In experiments on TiNi (P21/m), the volume is 13.73 Å³/atom (diffraction).
Q: What does DFT (r2SCAN) give for TiNi in Pnma?
A: The volume is 13 Å³ per atom.

Task: estimate the DFT (r2SCAN) result for La3TiBi5 intermetallic in P6_3/mcm, #193.
Answer: bulk modulus 56 GPa